Calculated properties

Fe₂LaBaO₆ (space group No. 225), ferromagnetic order by optB88-vdW -> calculated band gap 0.00 eV
InAsS4, sheet by PBE+D3 -> calculated band gap 0.00 eV
ZrAl₂SrO₆ (space group No. 44), -0.8% biaxial strain parallel to (001) by RPBE -> calculated band gap 3.46 eV
TaW3O8 (space group Pmmm), -2.25% biaxial strain in the (100) plane, other dimensions held by PBEsol -> calculated band gap 0.00 eV
alpha-quartz silicon(IV) oxide (space group No. 154), +0.5% biaxial strain parallel to (0001) by HSE06@PBE -> calculated band gap 7.66 eV [measured: unstrained SiO2 (quartz, P3121): band gap 9.0 eV (approximate)]
BiS2 (space group C2/m), +2% biaxial strain in the (001) plane by HSE06@PBE -> calculated band gap 1.58 eV [measured: BiS2 (monoclinic high-pressure phase, C2/m): band gap 1.1 eV (powder, UV-Vis-NIR spectroscopy)]
HfMo₂ZrSi₄ (space group No. 25), pressurized to 4 GPa by r2SCAN -> calculated band gap 0.00 eV
tiemannite (mercury(II) selenide), pressurized to 0.5 GPa by HSEsol -> calculated band gap 0.00 eV [measured: HgSe (F-43m) at ambient pressure: band gap 0.0 eV (zero-gap material)]
VWSe4, sheet by WC -> calculated band gap 0.00 eV
SnCdO₂ (space group No. 129), pressurized to 0.5 GPa by PBE+D3(BJ) -> calculated band gap 1.00 eV
TaNbC2 (space group Pmm2), on the lattice of TaNbN2 by SCAN -> calculated band gap 0.00 eV
CdMg₃N₂I₂ (space group No. 35), +0.8% [010] uniaxial strain by HSE06@PBE (remark: doubtful: the step to a band edge, which was taken from another method's bands, may not hold here) -> calculated band gap 1.65 eV
natrite (disodium carbonate), +2% biaxial strain parallel to (010) by HSE06@PBE -> calculated band gap 5.86 eV
MgZnO2 (space group C2/m) by HSE06@PBE -> calculated band gap 4.08 eV [measured: Mg0.5Zn0.5O (alloy): band gap 4.5 eV (film, metastable solid solution)]
Ta₂AlLaO₈ (space group No. 5) by HSE06 -> calculated band gap 4.97 eV
MnBi2Te4, sheet by WC -> calculated band gap 0.71 eV
cadmium dichloride (CdCl₂) (space group No. 166), +4.5% biaxial strain parallel to (0001) by HSE06@PBE -> calculated band gap 4.33 eV [measured: unstrained CdCl2 (R-3m): band gap 6.4 eV (single crystal, near-normal-incidence reflectance)]
In2NBr (space group R3m), at 4 GPa by HSE06@PBE -> calculated band gap 1.04 eV
ordered Hf₀.₂₅Zr₀.₇₅S₂ (space group No. 121), pressurized to 0.5 GPa by GFN1-xTB (tight binding) -> calculated band gap 0.68 eV
lithium metatantalate (LiTaO₃) (space group No. 127) by HSE06@PBE -> calculated band gap 4.22 eV [measured: LiTaO3 (R3c): band gap 4.7 eV]
Y₂GeSiO₇ (space group No. 8), +0.5% biaxial strain parallel to (010) by HSE06@PBE -> calculated band gap 6.14 eV
HfPbBa₂O₆ (space group No. 123) by r2SCAN -> calculated band gap 1.94 eV
rutile vanadium(IV) oxide by HSE06 -> calculated band gap 0.00 eV [measured: VO2 (monoclinic M1, P21/c): band gap 0.6 eV]
ordered Mg₀.₂₅Cd₀.₇₅O (space group No. 6) by PBE -> calculated band gap 0.31 eV